Calculated properties

Within DFT (PBE), the (11-20) surface of KCaCO3F [P-6m2] (7.7 Å film) is found to have a γ_surf of 0.43 J m⁻².

The (101) surface of Ta2Co intermetallic [I4/mcm, no. 140] (film 7.7 angstroms in thickness) was studied in revPBE, where its workfunction equals 3.68 eV.

Within WC, CGeSiSn (11-20) [R3m, no. 160] (film 7.4 angstroms in thickness) is found to have a conduction band minimum below the vacuum level of 4.34 eV.

Al substituting for Si in WSiC2 [P63mc] (1 in 8) was studied in DFT (r2SCAN), where its lattice constant a equals 3.124 Å, its unit-cell edge length c equals 11.15 Å, its average distance from the impurity site to the 4 nearest atoms equals 2.025 Å and its ΔV/V (per-atom volumes) equals 1.016 %.

A neutral Hg-on-Se antisite in Cd2HgSeTe2 [P3m1] (24-atom cell) was studied in HSE06+D3(BJ), where its computed widest band gap in the vicinity of the Fermi level equals 0.388 eV.

The (110) surface of palladium platinum sulfide PdPtS2 [Pmm2, no. 25] (film 12.1 angstroms in thickness) was studied in PET-OMAD-S (machine-learned potential), where its γ_surf equals 0.87 J m⁻².

EuAl4 [I4/mmm] was studied in DFT (r2SCAN), where its magnetic moment equals 1.40 μ_B/atom. In the lab, EuAl4 (I4/mmm) shows a saturation moment per atom of 1.36 μB (tetragonal BaAl4-type, single crystal, in a saturating field, 2 K, magnetisation versus field).

the potassium sodium hydride KNa3H4 [Pm-3m, no. 221] was studied in PBEsol+D3, where its computed bandgap equals 2.76 eV.

Within DFT (PBE), RbO3Cl [R3m] is found to have an average volume per atom of 19.6 Å³/atom. In experiments on it, the volume is 17.51 Å³/atom (diffraction).

A two-dimensional (2D) nanosheet of GeSb2Te4 (GST124) [R3m, no. 160] (1 monolayer) was studied in rev-vdW-DF2, where its conduction-band effective mass equals 0.10 mₑ.

Within DFT (r2SCAN), Fe2CoPt2Ni3 intermetallic [C2/m, no. 12] (remark: doubtful: it includes the strain energy of another functional's geometry) is found to have a ΔH_f of -0.19 eV atom⁻¹.

The (11-20) surface of TiS [P-6m2] (11.4 Å film) was studied in optB88-vdW, where its workfunction equals 3.99 eV.